Formula & Symmetry & Case & experiment & Theory & Result \\
\hline
monoclinic titanium tungsten oxide TiWO$_{4}$ & P2$_{1}$ & - & - & DFT-r2SCAN & energy of formation -2.62 eV/atom \\
(21$\bar{3}$0)-oriented hexagonal iron cobalt antimonide Fe$_{2}$CoSb$_{3}$ surface & P6$_{3}$/mmc & - & - & DFT-r2SCAN & surface energy 1.04 J/m2 \\
VCrCo2Si2 & P21/m & (11-2) surface & - & DFT-r2SCAN & work function 4.60 eV \\
(0001)-oriented rhombohedral magnesium iron osmium oxide Mg$_{2}$FeOsO$_{6}$ surface & R3 & - & - & r2SCAN+U & surface energy 1.30 J/m2 \\
2H-WSeS & - & - & WSeS (P3m1): optical gap 1.84 eV (film, 1 layer, photoluminescence band centre); WSeS (alloy, P63/mmc): optical gap 1.77 eV (1 layer, micro-photoluminescence peak) & DFT-HSE06 & computed least direct gap 2.11 eV; computed band gap with spin-orbit coupling 1.37 eV \\
rhombohedral Sb$_{2}$As$_{2}$Te$_{3}$ & R$\bar{3}$m & - & - & r2SCAN+D4 & volume 28.6 Å³/atom \\
Ac2O2Se & P63/mmc & - & - & r2SCAN+rVV10 & shear modulus 45 GPa; Young's modulus 117 GPa \\
monoclinic NiZnAsBr & P2$_{1}$/m & - & - & r2SCAN+rVV10 & volume 19.1 Å³/atom \\
orthorhombic scandium silicide Sc$_{2}$Si$_{3}$ & Pmmn & non-spin-polarized & - & r2SCAN+rVV10 & energy of formation -0.66 eV/atom \\
hexagonal cesium protactinium telluride CsPaTe$_{3}$ & P6$_{3}$/mmc & non-spin-polarized & - & HSEsol & volume 41.7 Å³/atom \\
monoclinic Li$_{6}$Mn$_{2}$ON$_{2}$S & Pc & - & - & the RPA on the spins' coupling (on r2SCAN+U's orbitals) & lead of parallel spins by the RPA -701 meV per magnetic atom \\
orthorhombic barium tantalum oxide Ba$_{2}$TaO$_{5}$ & Immm & - & - & DFT-r2SCAN & density 5.50 g/cm³; energy above competing phases 248 meV/atom; cohesive energy 6.09 eV/atom; states at Fermi level 0.32 per eV per atom \\
orthorhombic copper molybdenum oxide Cu$_{2}$MoO$_{6}$ & Fddd & - & - & DFT-r2SCAN & computed least direct gap 0.21 eV \\
BNO4 & P21/c & - & - & diffusion Monte Carlo on cohesion (with LDA's fixed nodes) & cohesive energy by diffusion Monte Carlo 4.65 eV per atom \\
BaW2O7 & P-1 & - & - & DFT-r2SCAN & net moment 0.00 μB/atom \\
orthorhombic V$_{4}$MnNiIrSn & Pmm2 & - & - & DFT-r2SCAN & energy of formation -0.23 eV/atom \\
Pt3RhO5 & Pmm2 & - & - & DFT-r2SCAN & density 11.31 g/cm³; energy above competing phases 78 meV/atom; cohesive energy 4.65 eV/atom; states at Fermi level 0.53 per eV per atom \\
rhombohedral Fe-Co-Pt compound Fe$_{6}$CoPt & R$\bar{3}$m & - & - & DFT-r2SCAN & bulk modulus 196 GPa \\
HfZr2O6 & Pca21 & - & - & DFT-r2SCAN & volume 11.3 Å³/atom \\
cubic Ni-Pd-In compound NiPd$_{6}$In & Fm$\bar{3}$m & - & - & DFT-r2SCAN & volume 15.1 Å³/atom \\
orthorhombic copper nickel fluoride CuNiF$_{7}$ & Imma & - & - & DFT-r2SCAN & shear modulus 33 GPa; Young's modulus 79 GPa \\
SrTi3Ag5 & P21/m & - & - & DFT-r2SCAN & net moment 0.00 μB/atom \\
hexagonal indium vanadium telluride In$_{2}$V$_{2}$Te$_{5}$ & P6$_{3}$mc & - & - & r2SCAN+rVV10 & density 6.23 g/cm³; energy above competing phases 43 meV/atom; cohesive energy 3.55 eV/atom \\
tetragonal lanthanum copper titanium oxide La$_{4}$CuTi$_{2}$O$_{11}$ & P4/mmm & - & - & DFT-HSE06 & largest atomic moment 0.64 μB; magnetisation 0.00 T; lead of parallel spins over the best other order -203 meV per magnetic atom \\
monoclinic BaB$_{5}$O$_{7}$N & P2$_{1}$ & - & - & DFT-r2SCAN & volume 8.4 Å³/atom \\
(010)-oriented orthorhombic Fe-Ni compound FeNi$_{2}$ surface & Cmcm & - & - & DFT-r2SCAN & work function 4.86 eV \\
triclinic SbB$_{2}$O$_{2}$F$_{5}$ & P$\bar{1}$ & - & - & r2SCAN+rVV10 & density 3.58 g/cm³; energy above competing phases 23 meV/atom; cohesive energy 5.21 eV/atom \\
CrVF8 & C2/m & - & - & r2SCAN+U+rVV10 & energy of formation -2.77 eV/atom \\
orthorhombic Ti-Mo compound Ti$_{3}$Mo & Immm & - & - & DFT-r2SCAN & bulk modulus 135 GPa \\
Fe2Pd3Al6 & P-3m1 & double counting: fixed, bands: pbesol, kelvin: 600 & - & PBEsol+DMFT at 600 K with a fixed double counting, paramagnetic & paramagnet's gap by DMFT 0.0 eV; mass enhancement by DMFT 1.46; electronic heat capacity coefficient γ by DMFT, per formula unit 10.9 mJ/(mol K²); paramagnet's largest lasting local moment along one axis by DMFT 0.50 μB; largest instantaneous local moment along one axis by DMFT 1.77 μB \\
monoclinic Na$_{2}$S$_{4}$O$_{6}$·2H$_{2}$O & C2 & - & - & DFT-HSE06 & computed least direct gap 4.82 eV \\
monoclinic strontium nickel carbide SrNiC & C2/m & - & - & DFT-r2SCAN & energy of formation 0.06 eV/atom \\